DFT results

[r²SCAN] ScCu4Au (space group F-43m): mass density = 9.996 g/cm3, nearest-neighbor distance averaged over all atoms = 2.579 angstrom, unit-cell parameter a = 6.908 angstrom, avg. NN distance at the Cu site (6 neighbors) = 2.442 angstrom
[r²SCAN] tetragonal PbTiO3 (space group P4mm), +1% uniaxial strain along [100]: mass density = 7.632 g/cm3, nearest-neighbor distance averaged over all atoms = 1.985 angstrom, maximum distance from O to its first-shell neighbors = 1.988 angstrom, mean ε_trans = -0.706 %; vs experiment: unstrained PbTiO3 (P4mm): density = 7.94 g/cm³
[GGA-PBEsol] KY2FeO6 (space group R-3): mass density = 4.449 g/cm3, nearest-neighbor distance averaged over all atoms = 2.004 angstrom, unit-cell parameter a = 5.886 angstrom, unit cell dimension c = 13.76 angstrom, avg. NN distance at the Y site (6 neighbors) = 2.263 angstrom
[r²SCAN] Ta1 Ti1 W2 (space group Imm2): mass density = 15.03 g/cm3, nearest-neighbor distance averaged over all atoms = 2.719 angstrom, unit-cell parameter a = 3.190 angstrom, cell parameter along the b axis = 4.531 angstrom, unit cell dimension c = 9.118 angstrom, avg. NN distance at the Ti site (14 neighbors) = 2.964 angstrom
[HSE] S2 Se3 Sr6 Te1 (space group C2/m): mass density = 4.286 g/cm3, nearest-neighbor distance averaged over all atoms = 3.060 angstrom, unit-cell parameter a = 13.98 angstrom, cell parameter along the b axis = 6.294 angstrom, unit cell dimension c = 8.856 angstrom, β angle of the conventional unit cell = 108.4 degrees
[r²SCAN] Ca1 Ni1 Rh1 Sn2 (space group I-4m2): mass density = 6.941 g/cm3, nearest-neighbor distance averaged over all atoms = 2.720 angstrom, unit-cell parameter a = 4.320 angstrom, unit cell dimension c = 11.26 angstrom, avg. NN distance at the Sn site (5 neighbors) = 2.624 angstrom
[r²SCAN] F6 Fr1 Pt1 (space group R-3m), (0001) plane strained biaxially by -1%: mass density = 5.855 g/cm3, nearest-neighbor distance averaged over all atoms = 2.070 angstrom, shortest F nearest-neighbour distance = 1.899 angstrom, maximum distance from F to its first-shell neighbors = 1.899 angstrom, out-of-plane strain normal to (0001) = 1.125 %
[r²SCAN] 4H-copper (space group P6_3/mmc): mass density = 9.194 g/cm3, nearest-neighbor distance averaged over all atoms = 2.526 angstrom, unit-cell parameter a = 2.526 angstrom, unit cell dimension c = 8.312 angstrom, shortest interatomic distance involving Cu = 2.526 angstrom; vs experiment: Cu (fcc, Fm-3m): density = 8.89 g/cm³
[r²SCAN+D3(BJ)] Al1 La2 Sb1 Te6 (space group Cm): mass density = 5.493 g/cm3, nearest-neighbor distance averaged over all atoms = 2.916 angstrom, unit-cell parameter a = 21.48 angstrom, cell parameter along the b axis = 4.297 angstrom, unit cell dimension c = 7.864 angstrom, β angle of the conventional unit cell = 96.78 degrees
[r²SCAN] Ga4 N2 P1 Sb1 (space group Cm): mass density = 5.051 g/cm3, nearest-neighbor distance averaged over all atoms = 2.063 angstrom, unit-cell parameter a = 12.22 angstrom, cell parameter along the b axis = 3.439 angstrom, unit cell dimension c = 7.320 angstrom, β angle of the conventional unit cell = 100.7 degrees
[r²SCAN] Ba2 Bi1 K2 Sb1 (space group P-4m2), periodic 2/2 multilayer: mass density = 3.958 g/cm3, nearest-neighbor distance averaged over all atoms = 3.592 angstrom, unit-cell parameter a = 5.875 angstrom, unit cell dimension c = 16.62 angstrom, average distance from Sb to its 8 nearest neighbors = 3.584 angstrom, average distance from Bi to its 8 nearest neighbors = 3.612 angstrom
[r²SCAN] C1 Hf1 N3 Nb3 (space group Pm-3m): mass density = 9.609 g/cm3, nearest-neighbor distance averaged over all atoms = 2.227 angstrom, unit-cell parameter a = 4.454 angstrom, avg. NN distance at the Nb site (6 neighbors) = 2.227 angstrom
[r²SCAN] CsC4N3 (space group P-1): mass density = 1.907 g/cm3, nearest-neighbor distance averaged over all atoms = 1.450 angstrom, cell parameter along the b axis = 9.071 angstrom, unit cell dimension c = 10.08 angstrom
[r²SCAN] TaW2Ru (space group Pm): mass density = 17.06 g/cm3, nearest-neighbor distance averaged over all atoms = 2.685 angstrom, unit-cell parameter a = 2.784 angstrom, cell parameter along the b axis = 4.425 angstrom, unit cell dimension c = 5.215 angstrom, β angle of the conventional unit cell = 100.2 degrees
[GGA-PBEsol] InAl3As4 (space group P3m1): mass density = 4.257 g/cm3, nearest-neighbor distance averaged over all atoms = 2.480 angstrom, unit-cell parameter a = 4.077 angstrom, unit cell dimension c = 13.43 angstrom, avg. NN distance at the As site (4 neighbors) = 2.505 angstrom
[r²SCAN] Al1 Ga5 In2 N8 (space group P3m1): mass density = 6.073 g/cm3, nearest-neighbor distance averaged over all atoms = 1.965 angstrom, unit-cell parameter a = 3.256 angstrom, unit cell dimension c = 21.36 angstrom, avg. NN distance at the N site (4 neighbors) = 1.999 angstrom
[r²SCAN] rocksalt zirconium mononitride (space group Fm-3m), (110) plane strained biaxially by +0.8%: mass density = 7.173 g/cm3, nearest-neighbor distance averaged over all atoms = 2.296 angstrom, shortest N nearest-neighbour distance = 2.296 angstrom, maximum distance from N to its first-shell neighbors = 2.311 angstrom, out-of-plane strain normal to (110) = -0.584 %; vs experiment: unstrained ZrN (rocksalt, Fm-3m): density = 7.3 g/cm³ (X-ray density)
[r²SCAN] N6 Nb1 Ta5 (space group I4/mmm): mass density = 11.84 g/cm3, nearest-neighbor distance averaged over all atoms = 2.102 angstrom, unit-cell parameter a = 6.027 angstrom, unit cell dimension c = 8.351 angstrom, average distance from Nb to its 4 nearest neighbors = 2.143 angstrom, average distance from Ta to its 4 nearest neighbors = 2.111 angstrom
[r²SCAN] CaAg2Se4 (space group I41/a): mass density = 5.507 g/cm3, nearest-neighbor distance averaged over all atoms = 2.580 angstrom, unit-cell parameter a = 7.476 angstrom, unit cell dimension c = 12.34 angstrom, avg. NN distance at the Se site (2 neighbors) = 2.517 angstrom
[GGA-PBEsol] Pb2 Sn1 Te4 Zn1 (space group R3m): mass density = 7.683 g/cm3, nearest-neighbor distance averaged over all atoms = 3.053 angstrom, unit-cell parameter a = 4.380 angstrom, unit cell dimension c = 43.28 angstrom, avg. NN distance at the Zn site (6 neighbors) = 2.925 angstrom
[GGA-PBEsol] Al2 Cd1 Se1 Te3 (space group P1): mass density = 4.949 g/cm3, nearest-neighbor distance averaged over all atoms = 2.545 angstrom, unit-cell parameter a = 6.035 angstrom, cell parameter along the b axis = 6.076 angstrom, unit cell dimension c = 7.112 angstrom, avg. NN distance at the Cd site (4 neighbors) = 2.772 angstrom
[HSE] BaNb2F6 (space group P-31m): mass density = 5.346 g/cm3, nearest-neighbor distance averaged over all atoms = 2.229 angstrom, unit-cell parameter a = 4.769 angstrom, unit cell dimension c = 6.892 angstrom, average distance from Nb to its 6 nearest neighbors = 2.188 angstrom
[r²SCAN] B4 Nb1 V4 (space group I4/m): mass density = 5.641 g/cm3, nearest-neighbor distance averaged over all atoms = 2.115 angstrom, unit-cell parameter a = 6.897 angstrom, unit cell dimension c = 4.207 angstrom, avg. NN distance at the B site (6 neighbors) = 2.140 angstrom
[GGA-PBEsol] K1 Nd1 Te2 (space group R-3m): mass density = 5.015 g/cm3, nearest-neighbor distance averaged over all atoms = 3.234 angstrom, unit-cell parameter a = 4.565 angstrom, unit cell dimension c = 24.13 angstrom, avg. NN distance at the Nd site (6 neighbors) = 3.144 angstrom; vs experiment: a = 4.578 Å (single crystal, single-crystal X-ray diffraction)
[r²SCAN+rVV10] Se1 Sn1 Te3 Zr1 (space group P3m1): mass density = 6.180 g/cm3, nearest-neighbor distance averaged over all atoms = 2.888 angstrom, unit-cell parameter a = 3.881 angstrom, unit cell dimension c = 13.84 angstrom, avg. NN distance at the Sn site (6 neighbors) = 2.982 angstrom
[r²SCAN] half-Heusler ScPtSb, (110) plane strained biaxially by -2%: mass density = 9.592 g/cm3, nearest-neighbor distance averaged over all atoms = 2.708 angstrom, shortest Sc nearest-neighbour distance = 2.706 angstrom, maximum distance from Sc to its first-shell neighbors = 2.755 angstrom, out-of-plane strain normal to (110) = 1.570 %
[r²SCAN] Al1 Ta2 Zr3 (space group Cmmm): mass density = 9.070 g/cm3, nearest-neighbor distance averaged over all atoms = 2.973 angstrom, unit-cell parameter a = 4.438 angstrom, cell parameter along the b axis = 13.85 angstrom, unit cell dimension c = 3.948 angstrom, average distance from Ta to its 8 nearest neighbors = 3.001 angstrom
[r²SCAN] Ag1 Cu1 Si1 (space group F-43m): mass density = 6.908 g/cm3, nearest-neighbor distance averaged over all atoms = 2.497 angstrom, unit-cell parameter a = 5.767 angstrom, avg. NN distance at the Ag site (4 neighbors) = 2.497 angstrom
[r²SCAN] Ba1 Cu1 Ge2 Si1 (space group I4mm): mass density = 6.086 g/cm3, nearest-neighbor distance averaged over all atoms = 2.687 angstrom, unit-cell parameter a = 4.487 angstrom, unit cell dimension c = 10.14 angstrom, avg. NN distance at the Cu site (5 neighbors) = 2.530 angstrom
[r²SCAN] Ge1 In4 O14 Si3 (space group R-3m): mass density = 6.483 g/cm3, nearest-neighbor distance averaged over all atoms = 1.873 angstrom, unit-cell parameter a = 6.666 angstrom, unit cell dimension c = 16.78 angstrom, average distance from Si to its 6 nearest neighbors = 1.795 angstrom, average distance from Ge to its 6 nearest neighbors = 1.896 angstrom
[GGA-PBEsol] B2 Ba1 Er1 O6 (space group R-3): mass density = 5.146 g/cm3, nearest-neighbor distance averaged over all atoms = 1.589 angstrom, unit-cell parameter a = 5.197 angstrom, unit cell dimension c = 17.47 angstrom, avg. NN distance at the Er site (6 neighbors) = 2.172 angstrom
[r²SCAN] Ge4 Mo1 Ni2 Zr1 (space group P4mm): mass density = 8.174 g/cm3, nearest-neighbor distance averaged over all atoms = 2.514 angstrom, unit-cell parameter a = 3.681 angstrom, unit cell dimension c = 8.925 angstrom, avg. NN distance at the Mo site (12 neighbors) = 2.796 angstrom